HSE06@PBE gives tetragonal lanthanum yttrium aluminum oxide LaYAl2O6 [I-42m] (-3% biaxial strain in the (001) plane) a computed smallest direct gap of 5.119 eV.
PW91 predicts that monoclinic indium gallium aluminum oxide InGa2AlO6 [Cm] (at 6 GPa) has a computed smallest direct gap of 2.389 eV.
mBJ gives W3MoSe8 [Pmm2] (+3% biaxial strain in the (010) plane) a computed smallest direct gap of 1.117 eV.
HSE06 hybrid DFT predicts that cubic KCdCl3 (potassium trichlorocadmate) [Pm-3m] has a computed smallest direct gap of 3.477 eV.
GW (G0W0 from PBE) gives rock-salt PbTe [Fm-3m] (+2% uniaxial strain along [001]) a computed smallest direct gap of 1.163 eV. In the lab, unstrained PbTe (rocksalt, Fm-3m) shows a smallest direct gap of 0.32 eV (300 K, direct).
GLLB-SC gives trigonal beryllium zinc sulfide BeZnS2 [P3m1] (+3% biaxial strain in the (0001) plane) a computed smallest direct gap of 4.762 eV.
DFT (PBE) predicts that 6H-carborundum (+1% uniaxial strain along [11-20], other dimensions held) has a computed smallest direct gap of 3.113 eV. Measurements on unstrained SiC (3C, F-43m) find a smallest direct gap of 6.0 eV (298 K).
GLLB-SC predicts that orthorhombic strontium lead titanium oxide SrPbTi2O6 [Pmm2] (-2.25% biaxial strain in the (010) plane, other dimensions held) has a computed smallest direct gap of 3.639 eV.
mBJ gives tetragonal lanthanum scandium aluminum sulfide La2ScAlS6 [P4/mmm] a computed smallest direct gap of 1.158 eV.
GW (G0W0 from PBEsol) predicts that rhombohedral K2ClI [R-3m] has a computed smallest direct gap of 6.239 eV.
DFT (PBEsol) predicts that orthorhombic SrSi6N8 [Imm2] (+4.5% shear strain between [001] and [100]) has a computed smallest direct gap of 3.329 eV.
DFT (PBEsol) gives wurtzite zinc monosulfide [P63mc] a computed smallest direct gap of 2.149 eV. Experiment gives it a band gap of 3.87 eV.